Computed values

crystal; space group; case; lab value; method; remark; electrical resistivity at 300 K [uOhm cm]
Zr₃Sc; Pm3̄m, no. 221; -; -; DFT-PBEsol; -; 48.0
fluorite-type LuH2; Fm-3m; -; resistivity = 9.3 μΩ cm (cubic fluorite, 295 K, four-probe resistivity); DFT-r2SCAN; -; 14.0
titanium(III) phosphide (TiP); P6₃/mmc, no. 194; -; -; DFT-PBEsol; -; 23.4
WC-type molybdenum monophosphide; -; at a pressure of 8 GPa; -; DFT-PBEsol; -; 9.1
HfWC; P3m1, no. 156; -; -; DFT-PBEsol; doubtful; 90.1
ScIrSi₃; I4mm, no. 107; -; -; DFT-PBEsol; -; 41.1
breithauptite (nickel monoantimonide); P6₃/mmc, no. 194; -; -; DFT-r2SCAN; -; 8.4
ZrWTi₂C₄; I4̄m2, no. 119; -; -; DFT-PBEsol; -; 40.1
ZrNbC₂; P4/mmm, no. 123; superlattice, 1/1 stacking; Zr0.5Nb0.5C (alloy, Fm-3m): resistivity = 68 μΩ cm (before irradiation); DFT-PBEsol; -; 20.5
delta′-niobium(III) nitride; P6₃/mmc, no. 194; +1% biaxial strain parallel to (0001); unstrained NbN (phase not stated): resistivity = 60 μΩ cm (293 K); DFT-r2SCAN; -; 18.4
HfNbSi; P3m1, no. 156; fixed HfMoSi cell; -; DFT-r2SCAN; -; 23.7
LaIn₃; Pm3̄m, no. 221; +4.5% uniaxial strain parallel to [110]; unstrained LaIn3 (AuCu3 type, Pm-3m): resistivity = 15.7 μΩ cm (single crystal, 300 K, four-probe dc); DFT-r2SCAN; -; 19.4